Computed values

Q: What does PBE+D3(BJ) give for CdO in P63/mmc?
A: The total energy per atom referenced to the zinc-blende (B3) structure is 278.1 meV per atom.

Task: estimate the GGA-PBE result for Al2YBN4 in Pm.
Answer: average distance from the Y site to its 4 nearest neighbors 2.185 Å

Q: What does GGA-PBEsol give for cubic ZrBaO3 in Pm-3m?
A: The electron effective mass is 0.50 m_e.

Q: What does EAM (force field) give for Al2Mo in P4/mmm (-1.5% equibiaxial strain in (001)) (remark: without LO-TO splitting)?
A: The highest Γ-point phonon frequency is 268 cm⁻¹.

Task: estimate the r²SCAN result for VIn2PO8 in Amm2.
Answer: electron effective mass 0.59 m_e

Task: estimate the GGA-PBE result for TiNbGe2 in Cmmm.
Answer: average DOS within approximately ±0.2 eV of the Fermi level 0.523 states/eV per atom

Task: estimate the PET-OMAD-S (machine-learned potential) result for CoFeAs2 in Pmn21 (+1.2% equibiaxial strain in (001)).
Answer: energy difference ΔE with respect to the unstrained lattice 3.551 meV per atom and average in-plane normal stress (+ tensile, − compressive) 3.606 GPa

Q: What does MEAM (force field) give for Ni4Co2FeMn in Pmm2?
A: The B0 is 194 GPa.

Q: What does PET-OMat-S (machine-learned potential) give for Ru3Mn3Ge2 in Amm2?
A: The volume is 14 Å³/atom.

Task: estimate the GGA-PBE result for alpha-PbO2-type GeO2.
Answer: B0 205 GPa
Experiment gives GeO2 (Pbcn) a bulk modulus of 256 GPa (powder, diamond-anvil X-ray diffraction).

Q: What does GGA-PBEsol give for ordered Hf0.25Zr0.75O2 in Pm?
A: The calculated smallest direct gap is 4.339 eV.

Task: estimate the r2SCAN+D3(BJ)-ATM result for NbAlO4 in Pbcn (+2.4% equibiaxial strain in (001)).
Answer: lowest zone-center optical phonon frequency (negative if imaginary) 85.82 cm⁻¹, average high-frequency dielectric constant 5.030 and n∞ (orientational average) 2.243

Q: What does MACE-MPA-0 (machine-learned potential) give for hexagonal InNi2 in P63/mmc?
A: The volume is 14 Å³/atom.
Measurements on it find a volume of 13.56 Å³/atom (diffraction).

Q: What does SevenNet-0 (machine-learned potential) give for AlLu2ScO6 in R3?
A: The volume is 12 Å³/atom.

Q: What does MACE-MPA-0 (machine-learned potential) give for MoCr2ZrN4 in P-3m1 (P3m1 ordering, 25% unlike pairs)?
A: The volume is 10 Å³/atom.

Task: estimate the SevenNet-l3i5 (machine-learned potential) result for Sn2Ni9Sb in I4/mmm (uniaxial strain ε = -1.5% along [100]).
Answer: energy difference ΔE with respect to the unstrained lattice 0.919 meV per atom and uniaxial normal stress (compression negative) -1.490 GPa

Task: estimate the GGA-PBEsol result for NbRu2VO8 in Pm (lattice fixed to that of VTa2NbO8) (remark: doubtful).
Answer: max. atomic spin moment ms 0.469 μB

Task: estimate the MACE-MPA-0+D3(BJ) (machine-learned potential) result for CdZnO2 in P3m1 (-1% biaxial strain in the (0001) plane) (remark: without LO-TO splitting).
Answer: highest Γ-point phonon frequency 542 cm⁻¹

Q: What does GGA-PBE give for TaNb4N5 in P-6m2?
A: The average DOS within approximately ±0.2 eV of the Fermi level is 0.101 states/eV per atom.

Task: estimate the GGA-PBEsol result for Ta3NbN4O4 in Cm (-3% biaxial strain in the (100) plane) (remark: doubtful).
Answer: electron effective mass 0.65 m_e

Q: What does PBE+U give for CaCoB3O7 in Cmme?
A: The a-axis lattice constant is 7.944 Å, the b-axis length is 11.88 Å and the c is 4.401 Å.

Task: estimate the GGA-PBEsol result for ordered PbS0.5Se0.5 in R-3m (P = 0.5 GPa).
Answer: a-axis lattice constant 4.229 Å, c 20.71 Å, ρ 8.159 g/cm³, mean nearest-neighbour (NN) spacing 2.971 Å, shortest Se–neighbor distance in the first coordination shell 3.030 Å and first-shell Se bond distance (max.) 3.030 Å

Q: What does GGA-PBEsol give for IrCu in R-3m (started as C2/m) (remark: doubtful)?
A: The average DOS within approximately ±0.2 eV of the Fermi level is 1.107 states/eV per atom and the energy relative to the CuPt-type phase is -10.10 meV per atom.

Task: estimate the GW (G0W0 from PBE) result for PbF2 in Fm-3m.
Answer: calculated smallest direct gap 6.605 eV
As measured, PbF2 (Fm-3m) has a band gap of 5.84 eV (298 K, reflectance).

Q: What does GW (G0W0 from LDA) give for MoWS3Se in P3m1 (P = 2 GPa) (remark: doubtful)?
A: The calculated Eg is 1.1 eV.

Task: estimate the GGA-PBEsol result for a 2D sheet of Co2AsI (lattice fixed to that of Fe2AsI).
Answer: mean nearest-neighbour (NN) spacing 2.323 Å, vertical distance between the top and bottom atoms 3.151 Å and average distance from the Co site to its 8 nearest neighbors 2.433 Å

Q: What does r²SCAN give for rutile FeF2 in P42/mnm (uniaxial strain ε = +1% along [001])?
A: The max. atomic spin moment ms is 3.685 μB, the energy difference ΔE with respect to the unstrained lattice is 0.377 meV per atom and the uniaxial normal stress (compression negative) is 1.095 GPa.
In experiments on unstrained FeF2 (rutile, P42/mnm), the ordered moment is 3.93 μB (single crystal, for Fe, high-energy nonresonant magnetic x-ray diffraction).

Q: What does RPBE give for BaSrHf2O6 in P4/mmm?
A: The calculated smallest direct gap is 3.979 eV.

Task: estimate the GGA-PBE result for Zn2NBr in P3m1.
Answer: formation energy -0.2 eV atom⁻¹

Task: estimate the GGA-PBEsol result for Cu2NiCo in Imm2 (uniaxial strain ε = -1.5% along [001]).
Answer: a-axis lattice constant 2.481 Å, b-axis length 8.311 Å, c 4.221 Å, ρ 9.337 g/cm³, mean nearest-neighbour (NN) spacing 2.448 Å and shortest Ni–neighbor distance in the first coordination shell 2.448 Å

Task: estimate the revPBE result for Pt2PdCo3 in P3m1 (lattice fixed to that of Co3PdNi2).
Answer: net spin moment 1.0 μ_B/atom

Task: estimate the r²SCAN result for Fe2La2SrO7 in I4mm.
Answer: max. atomic spin moment ms 3.970 μB